DFT results

compound  symmetry  case  measured  functional  calculated VBM–CBM gap [eV]
AuKRbAs  P2_1/m, no. 11  under biaxial strain of -2.25% in the (010) plane, other dimensions fixed  -  DSH  2.02
WCuS4  P2/c, no. 13  -  -  HSE06 hybrid DFT  0.00
Sc2ZnSnO6  R3  +2% uniaxial strain along [0001], other dimensions held  -  DD-r2SCANH  5.74
infinite-layer CuSrO2  -  +3.6% strain along the [110] axis, no transverse cell relaxation  unstrained CuSrO2 (phase not stated): optical gap 1.8 eV  HISS  0.00
GaZn2Ti  P4/mmm, no. 123  -  -  HSE06 hybrid DFT  0.00
PbIn2Cl2Br2  C2/m, no. 12  -  -  M08-HX  4.18
CdZnSn2Sb4  I-4  at 4.5 GPa  -  HSE06 hybrid DFT  0.71
NbYS4  C2/c, no. 15  -  -  TPSS  0.34
tetragonal TlInTe2  I4/mcm  at 3 GPa  TlInTe2 (I4/mcm) at ambient pressure: band gap 0.86 eV (indirect)  HSE06 hybrid DFT  0.57
ordered Bi2Te1.5S1.5  Pmn2_1, no. 31  shear strain of +1.5% between the [010] and [100] directions  unstrained Bi2Te1.5S1.5 (alloy, R-3m): band gap 0.2 eV (ARPES at 10-80 K)  DD-r2SCANH  1.21
zinc silicate-II  -  -  Zn2SiO4 (willemite, R-3): band gap 5.4 eV  PBEsol+SOC  2.74
ordered In0.5Al0.5S0.5Se0.5  Pm, no. 6  -  -  HISS  2.19